DFT results

compound	space group	system	method	remark	average volume per atom [Å³/atom]	observed
GaBi3O	Pm-3m	-	MACE-MPA-0 (machine-learned potential)	-	25.7	-
HgZn5S4Te2	R3	-	Stillinger-Weber (force field)	-	23.7	-
LaK2RbBr6	R3	-	vdW-DF2	-	43.1	-
Zn2SrN2	P-3m1	-	DFT (PBEsol)	-	13.3	-
Be2C3	Pnnm	+1.2% [010] uniaxial strain	PET-OMAD-S (machine-learned potential)	-	8.0	-
SnInCu	P4/nmm	-	BEEF-vdW	-	23.2	-
Cu2K2SeTe	P-6m2	-	WC	-	26.0	-
Mo2VTa3	P4/mmm	-	optB88-vdW	-	16.5	-
YTiRu2	P4/mmm	-	SCAN+rVV10	-	16.7	-
C54 titanium digermanide	Fddd	-1.5% [001] uniaxial strain	HSE03	-	15.7	unstrained TiGe2 (Fddd): volume 15.97 Å³/atom (diffraction)
CrFe2GaC	P4/mmm	-	r2SCAN meta-GGA	-	11.5	-
Zn2CdMg2PbSe6	Cm	-	WC	-	26.4	-
SnInI3	C2/m	-	DFT (PBEsol)	-	39.0	-
Pb4MgS5	Immm	-	PET-OMAD-S (machine-learned potential)	-	24.1	-
β-cristobalite aluminium phosphate	-	-	SCAN	-	17.3	AlPO4 (P3121): volume 12.86 Å³/atom (diffraction)
D022 Ni3Nb	-	-0.5% [110] uniaxial strain	PET-OMat-S (machine-learned potential)	-	12.4	unstrained Ni3Nb (I4/mmm): volume 12.14 Å³/atom (diffraction)
Cu3TaTi4	P4/mmm	-	HSE06 hybrid DFT	-	15.3	-
AlCoIrSc	I-4m2	-	DFT-LDA	-	13.6	-
C11b molybdenum digermanide	-	+1.6% [001] uniaxial strain	DFT-LDA	-	14.7	unstrained MoGe2 (Pnma): volume 15.65 Å³/atom (diffraction)
AgAl4Si	P4/mmm	-	SCAN+rVV10	-	17.9	-
hexagonal zirconium monoxide	-	+0.8% [1-100] uniaxial strain	HSE06 hybrid DFT	-	12.7	unstrained ZrO (Fm-3m): volume 12.33 Å³/atom (diffraction)
Hf2ZrGeO8	I-4	-	DFT (PBEsol)	-	10.8	-
GaB2Sb3	P3m1	-	rMS-RPBEl	-	21.7	-
Sc2InN3	I4/mmm	at 10 GPa	PET-OMat-S+D3(BJ) (machine-learned potential)	-	11.2	-
NiAl	P6/mmm	-	HSE06 hybrid DFT	-	13.7	NiAl (Pm-3m): volume 11.96 Å³/atom (diffraction)
Sn3Ru6TaZr2	Cmmm	-	PET-OMAD-S (machine-learned potential)	-	16.3	-
ZrCo2BSi	I4mm	-	HSE06 hybrid DFT	-	11.6	-
BaCuP	P-6m2	-	AM05	-	22.5	-
AlGa2Tl2N5	R3m	-	DFT (PBEsol)	-	13.4	-
FeV2	Fmmm	-	r2SCAN meta-GGA	doubtful	12.5	-
Ga2Se3S2	Cm	-	HSE06+D3(BJ)	-	22.2	-
PtFrF6	R-3m	-	r2SCAN meta-GGA	-	19.0	-